* Ac2Te3 (Fddd, #70), nonmagnetic calculation: r²SCAN+rVV10 cell volume per atom 46 A^3/atom
* Nb11N14 (R3, #146): r²SCAN cell volume per atom 11 A^3/atom
* Ca3N2 (Ia-3): r²SCAN cell volume per atom 19 A^3/atom
* Ta17HfMnLi17O36 (Cm, #8): r²SCAN cell volume per atom 10 A^3/atom
* RuCo3 (P-6m2, #187): r²SCAN cell volume per atom 12 A^3/atom
* BiAsO3 (P21/c): r²SCAN cell volume per atom 17 A^3/atom
* Ag14ZnSn (Amm2): r²SCAN cell volume per atom 18 A^3/atom
* CaCuP (P63/mmc): r²SCAN cell volume per atom 18 A^3/atom
* Sc3SrS4 (R-3m, #166): r²SCAN cell volume per atom 20 A^3/atom
* Hf3SmCaN5 (P63mc, #186): r²SCAN cell volume per atom 13 A^3/atom
* SrSi (P21/c): r²SCAN cell volume per atom 28 A^3/atom; vs experiment: SrSi (Cmcm): volume 27.64 Å³/atom (diffraction)
* PbSnNb2S4 (P3m1), no spin: r²SCAN+rVV10 cell volume per atom 21 A^3/atom
* Ni3O8 (R-3, #148): r²SCAN cell volume per atom 9 A^3/atom
* Mg3Na6Si4Se12 (P2, #3): r²SCAN+rVV10 cell volume per atom 23 A^3/atom
* Be3ZnLiAsTe3 (P3m1, #156): r²SCAN cell volume per atom 22 A^3/atom
* CsRbSc2O4 (P4mm): r²SCAN+rVV10 cell volume per atom 18 A^3/atom
* Rb2ScAl9C2Se12 (P-4m2): r²SCAN cell volume per atom 23 A^3/atom
* AlBeMgCuS4 (Pc, #7): HSEsol cell volume per atom 18 A^3/atom
* KCa2Mo2O8(OH)·H2O (Cm, #8): r²SCAN cell volume per atom 14 A^3/atom
* Ca2SnAsS6O24 (R3): r²SCANh cell volume per atom 14 A^3/atom
* Hf6Ge5 (Ibam, #72): r²SCAN cell volume per atom 19 A^3/atom
* Li2WO4 (Fd-3m): PBE0 cell volume per atom 11 A^3/atom; vs experiment: Li2WO4 (C2/c): volume 10.36 Å³/atom (diffraction)
* Cu5LiP2S8 (Pm, #6): r²SCAN cell volume per atom 17 A^3/atom
* W2Sr3O9 (C2/c, #15): HSE06 cell volume per atom 13 A^3/atom
* CoO(OH) (Pnma): r²SCAN+U cell volume per atom 7 A^3/atom; vs experiment: CoO(OH) (P63/mmc): volume 7.77 Å³/atom (diffraction)
* Al3K3Cs6H4F14 (Immm, #71): r²SCAN cell volume per atom 17 A^3/atom
* CrSiTe3 (R-3, #148): r²SCAN+rVV10 cell volume per atom 28 A^3/atom
* ZnPTeO5F (P21): r²SCAN+D4 cell volume per atom 12 A^3/atom
* Si2O3Cl2 (R-3, #148): r²SCAN+rVV10 cell volume per atom 19 A^3/atom
* orthorhombic PdS2: r²SCAN+rVV10 cell volume per atom 19 A^3/atom; vs experiment: volume 18.99 Å³/atom (diffraction)
* PtGe2 (Cmce): r²SCAN cell volume per atom 17 A^3/atom; vs experiment: PtGe2 (Pnnm): volume 17.39 Å³/atom (diffraction)
* Sn4Cu4Hf3 (Cm, #8): r²SCAN cell volume per atom 21 A^3/atom